DFT results

According to MACE-MPA-0 (machine-learned potential), MgBe2As2 [P-3m1] has a B_0 of 81 GPa.
According to PW91, ScInO3 [R3c] has a B_0 of 160 GPa.
According to DFT (LDA), Ga2AlP3 [I-4m2] has a B_0 of 90 GPa.
According to optB88-vdW, HgZnS2 [P3m1] has a B_0 of 67 GPa.
According to PET-MAD-S 1.6 (machine-learned potential), Ga2Sb3P3As2 [Imm2] has a B_0 of 30 GPa.
According to DFT-PBE, In2GaP3 [P3m1] has a B_0 of 63 GPa.
According to MACE-MPA-0 (machine-learned potential), CaIn2C2 [P2/m] has a B_0 of 66 GPa.
As measured, Sn3N4 (γ, spinel, Fd-3m) has a bulk modulus of 149 GPa (equation of state). According to DFT (LDA), tin(IV) nitride [I-43d] has a B_0 of 108 GPa.
According to PET-OMat-S (machine-learned potential), Na2Cd3Te4 [P-43m] has a B_0 of 26 GPa.
As measured, InN (P63mc) has a bulk modulus of 139 GPa (wurtzite, from measured elastic constants). According to PET-OMat-S (machine-learned potential), wurtzite InN [P63mc] has a B_0 of 119 GPa.
At the DFT (LDA) level, Al3PAs2 [Imm2] shows a B_0 of 79 GPa.
At the PET-OMat-S (machine-learned potential) level, PbSi3Ge4 [P3m1] shows a B_0 of 57 GPa.
According to PET-OMAD-S (machine-learned potential), WMoN2 [P-3m1] has a B_0 of 359 GPa.
When Sc (P63/mmc) is measured, the bulk modulus is 56.7 GPa (298 K). At the DFT-PBEsol level, scandium [P6/mmm] shows a B_0 of 56 GPa.
According to EAM (force field), W6Mo [Fmmm] has a B_0 of 305 GPa.
At the DFT-PBEsol level, RuMnCoSi [F-43m] shows a B_0 of 256 GPa.
According to PET-OMat-S (machine-learned potential), Pd2NCl [P-4m2] has a B_0 of 95 GPa.
At the DFT-PBEsol level, GaAlPSb [Pmm2] shows a B_0 of 66 GPa.
At the rigid-ion Morse (force field) level, CoZn2O3 [Cm] shows a B_0 of 140 GPa.
According to PET-OMat-S (machine-learned potential), CoAgAl2 [P4/mmm] has a B_0 of 116 GPa.
At the EAM (force field) level, Fe4Co2PtNi [C2/m] shows a B_0 of 157 GPa.
At the MACE-MPA-0 (machine-learned potential) level, FeGa4 [Im-3m] shows a B_0 of 92 GPa.
When Ti (P63/mmc) is measured, the bulk modulus is 106.4 GPa (polycrystal, 293 K, resonant ultrasound spectroscopy). According to DFT-r2SCAN, titanium [Fm-3m] has a B_0 of 111 GPa.
According to PET-OMat-S (machine-learned potential), silver aluminium telluride [P-3m1] has a B_0 of 54 GPa.